Simulation summary

According to BLYP, tetragonal Mg<sub>6</sub>LaSc [No. 123] has a calculated E<sub>gap</sub> of 0.0 eV.

According to HSE03, tetragonal VAu<sub>4</sub> [No. 139] (-1.5% biaxial strain in the (001) plane) has a calculated E<sub>gap</sub> of 0.0 eV.

At the r2SCAN+rVV10 level, rhombohedral NaGaH [No. 166] shows a calculated E<sub>gap</sub> of 0.0 eV.

At the DFT-LDA level, tetragonal MnFe<sub>2</sub>Pt<sub>3</sub> [No. 123] (remark: not the ground state) shows a calculated E<sub>gap</sub> of 0.0 eV.

At the AM05 level, CdAlInO4 [Imma] shows a calculated E<sub>gap</sub> of 1.6 eV.

According to PBEsol+DMFT, hexagonal PdO<sub>2</sub> [No. 186] has a calculated E<sub>gap</sub> of 1.6 eV.

According to HSE06 hybrid DFT, tetragonal RhAl [No. 123] (on the lattice of AgAl) has a calculated E<sub>gap</sub> of 0.0 eV.

According to HSE06+D3(BJ), triclinic Bi<sub>3</sub>SbS<sub>4</sub>Br<sub>4</sub> [No. 1] (+1.2% biaxial strain in the (100) plane) has a calculated E<sub>gap</sub> of 2.0 eV.

At the DD-PBE0 level, sodium indium bismuth iodide (Na2InBiI6) [#146] shows a calculated E<sub>gap</sub> of 2.7 eV.

At the HSE06 hybrid DFT level, monoclinic Sn<sub>2</sub>Ge<sub>3</sub>Si<sub>3</sub> [No. 8] shows a calculated E<sub>gap</sub> of 0.7 eV.

At the DFT (PBEsol) level, Au2O3 [Fdd2] shows a calculated E<sub>gap</sub> of 0.9 eV.

At the r2SCAN meta-GGA level, ScLiS2 [R-3m] shows a calculated E<sub>gap</sub> of 2.2 eV.

At the r2SCAN meta-GGA level, tetragonal Ga<sub>3</sub>In<sub>2</sub>Bi<sub>5</sub> [No. 119] (+0.8% biaxial strain in the (100) plane) shows a calculated E<sub>gap</sub> of 0.0 eV.

At the MS0 level, hexagonal KAuI<sub>2</sub> [No. 194] shows a calculated E<sub>gap</sub> of 3.5 eV.

According to SCAN, trigonal LaAgCdAs<sub>2</sub> [No. 156] (on the lattice of LaAgCdP2) has a calculated E<sub>gap</sub> of 0.7 eV.

According to HSE06 hybrid DFT, orthorhombic Fe<sub>5</sub>Ir [No. 65] has a calculated E<sub>gap</sub> of 0.0 eV.

According to r2SCAN+D3(BJ)-ATM, orthorhombic In<sub>6</sub>NP<sub>5</sub> [No. 25] (remark: doubtful: so small a gap may close between the k-points) has a calculated E<sub>gap</sub> of 0.0 eV.

At the evGW0@r2SCAN level, tetragonal CdSiP<sub>2</sub> [No. 122] shows a calculated E<sub>gap</sub> of 1.9 eV. Experiment gives it a band gap of 2.2 eV (chalcopyrite, 298 K).

At the HSE06 hybrid DFT level, rhombohedral InAl<sub>4</sub>Sb<sub>5</sub> [No. 160] shows a calculated E<sub>gap</sub> of 1.5 eV.

According to revTPSS, tetragonal Mg<sub>4</sub>ZnO<sub>5</sub> [No. 139] (+2.4% biaxial strain in the (001) plane) has a calculated E<sub>gap</sub> of 2.8 eV.

According to HSE06 hybrid DFT, hexagonal Ru<sub>2</sub>N [No. 194] has a calculated E<sub>gap</sub> of 0.0 eV.

According to HSE06 hybrid DFT, tetragonal ZnCdSe<sub>2</sub> [No. 123] has a calculated E<sub>gap</sub> of 0.0 eV. Measurements on ZnCdSe2 (alloy, F-43m) find a band gap of 2.1 eV (experimental value quoted from Adachi's 2009 compilation).

According to r2SCAN meta-GGA, Ga2Se3 [I41md] (+2.4% biaxial strain in the (001) plane, other dimensions held) has a calculated E<sub>gap</sub> of 2.2 eV. Experiment gives unstrained Ga2Se3 (β, Cc) a band gap of 1.98 eV (300 K, electrical).

According to DFT (PBEsol), calcium mercury iodide (CaHgI2) [#166] has a calculated E<sub>gap</sub> of 3.0 eV.

According to HSEsol, rutile HfO<sub>2</sub> (+2% biaxial strain in the (001) plane) has a calculated E<sub>gap</sub> of 5.3 eV. Measurements on unstrained HfO2 (phase not stated) find a band gap of 5.8 eV (approximate value).

According to HSE06 hybrid DFT, orthorhombic Ca<sub>2</sub>CuO<sub>3</sub> [No. 71] (-2% uniaxial strain along [100]) has a calculated E<sub>gap</sub> of 0.0 eV. In the lab, unstrained Ca2CuO3 (Immm) shows a band gap of 1.7 eV (electron spectroscopy).

At the B3PW91 level, tetragonal Ti<sub>2</sub>SiGeO<sub>8</sub> [No. 119] (on the lattice of Sn2SiGeO8) shows a calculated E<sub>gap</sub> of 4.1 eV.

According to DFT-LDA, trigonal Sn<sub>3</sub>S<sub>2</sub>Te [No. 164] has a calculated E<sub>gap</sub> of 0.0 eV.

At the r2SCAN meta-GGA level, tetragonal NaBeSb [No. 129] shows a calculated E<sub>gap</sub> of 0.7 eV.

At the HSE06 hybrid DFT level, tetragonal AlRuAs [No. 129] (on the lattice of MgRuAs) shows a calculated E<sub>gap</sub> of 0.0 eV.

At the HSE06 hybrid DFT level, CuSnO3 [Pnma] (remark: doubtful) shows a calculated E<sub>gap</sub> of 2.7 eV.

At the HSE06 hybrid DFT level, tetragonal LaCuAl<sub>2</sub>Ga [No. 107] (+3% biaxial strain in the (001) plane, other dimensions held) shows a calculated E<sub>gap</sub> of 0.0 eV.